DFT results

Crystal, Symmetry, experiment, Functional, Shear modulus [GPa], Young's modulus [GPa], Poisson ratio, Density [g/cm³], Hydrostatic bulk modulus [GPa], Universal anisotropy index
CaPtIn, #62, -, r2SCAN meta-GGA, 28.5, 76.6, 0.34, 8.65, 80.7, 0.60
LaY2AlO, P4/mmm, -, r2SCAN meta-GGA, 45.6, 115, 0.26, 5.27, 80.0, 0.30
Sr3LaMn2W2O12, #1, -, r2SCAN+U, 61.5, 161, 0.31, 6.82, 141, 0.15
Fe2WAl, #225, -, r2SCAN meta-GGA, 122, 300, 0.23, 10.5, 187, 0.29
Ta6RhIr, #200, -, r2SCAN meta-GGA, 127, 326, 0.28, 16.9, 249, 0.56
LaFeGa6, #123, -, r2SCAN meta-GGA, 29.6, 79.4, 0.34, 6.87, 83.1, 0.19
Mo2OsB2, #58, -, r2SCAN meta-GGA, 169, 435, 0.29, 12.1, 339, 0.44
AgCrSnSe4, #74, AgCrSnSe4 (phase not stated): density 5.978 g/cm³ (calculated from X-ray cell), r2SCAN meta-GGA, 24.3, 64.9, 0.33, 5.91, 64.9, 0.71
Lu2Ni3B6, Cmmm, -, r2SCAN meta-GGA, 151, 364, 0.20, 8.87, 204, 0.05
Ni6ZnAl8, R-3, -, r2SCAN meta-GGA, 92.1, 228, 0.24, 5.19, 144, 0.10
Nb4InAlC2, P-6m2, -, r2SCAN meta-GGA, 112, 276, 0.24, 7.34, 176, 0.11
Ta3Au2, #139, -, r2SCAN meta-GGA, 74.4, 200, 0.34, 17.7, 211, 1.0
InS, #160, "InS (orthorhombic, Pnnm): density 5.2 g/cm³ (298 K)", r2SCAN meta-GGA, 16.4, 40.3, 0.23, 5.04, 18.0, 1.9
YTiSi2O7, #5, -, r2SCAN+U, 66.1, 174, 0.32, 3.88, 153, 1.1
Zr5CoRu4, #123, -, r2SCAN meta-GGA, 82.6, 215, 0.30, 8.88, 178, 0.29
ScMgNb, P4/nmm, -, r2SCAN meta-GGA, 34.9, 89.0, 0.27, 4.14, 63.4, 0.80
GdVO4, #125, "GdVO4 (I41/amd): bulk modulus 114.6 GPa (powder, ultrasonic measurements); GdVO4 (zircon, I41/amd): density 5.48 g/cm³ (single crystal)", r2SCAN meta-GGA, 63.0, 166, 0.31, 6.24, 147, 0.12
MnAl2O4, Imma, "MnAl2O4 (Fd-3m): shear modulus 88.7 GPa (single crystal, Brillouin scattering), bulk modulus 200 GPa (single crystal, Brillouin scattering); MnAl2O4 (galaxite, Fd-3m): density 4.078 g/cm³ (X-ray density)", r2SCAN+U, 105, 270, 0.28, 4.16, 205, 0.28
La6N2Se3S, #12, -, r2SCAN meta-GGA, 46.0, 117, 0.28, 6.41, 87.0, 0.76
CaMgZn, #129, -, r2SCAN meta-GGA, 17.8, 45.9, 0.29, 2.90, 37.0, 2.2
Sr2Ag4GaAl3, #115, -, r2SCAN meta-GGA, 22.2, 59.4, 0.34, 5.72, 61.6, 1.0
Rh5In4Sn, P4/mmm, -, r2SCAN meta-GGA, 56.9, 153, 0.35, 11, 169, 0.78
Mn2TaSi, Fm-3m, -, r2SCAN meta-GGA, 129, 331, 0.29, 10.7, 258, 0.12
Ag2MnSiS4, #121, -, r2SCAN meta-GGA, 17.2, 47.4, 0.38, 4.14, 64.5, 0.45
YCu3Co4O12, Im-3, -, r2SCAN+U, 137, 348, 0.27, 6.59, 249, 0.10
θ-Ni2Si, -, "density 7.91 g/cm³ (θ, hexagonal, high-temperature); Ni2Si (Pbnm, Pnma): bulk modulus 147 GPa (third-order Birch-Murnaghan fit to 75 GPa, X-ray diffraction); Ni2Si (Pnma): Young's modulus 160.88 GPa", r2SCAN meta-GGA, 67.9, 185, 0.36, 7.56, 226, 0.77
C9H9N3O2, P-1, -, r2SCAN+rVV10, 6.3, 16.6, 0.31, 1.56, 13.8, 6.7
Ca2AgSi2, #12, -, r2SCAN meta-GGA, 40.8, 99.6, 0.22, 3.68, 58.5, 0.23
HfSnO3, R-3, -, r2SCAN+rVV10, 25.5, 63.4, 0.24, 6.74, 23.5, 7.3
NbPtAu, #63, -, r2SCAN meta-GGA, 81.0, 217, 0.34, 16.3, 222, 0.55
TlHg6Se4Br5, #87, -, r2SCAN+rVV10, 7.9, 21.6, 0.36, 7.65, 25.5, 0.44
BaSn2O3, Imma, -, r2SCAN meta-GGA, 8.7, 24.3, 0.39, 5.44, 30.9, 8.6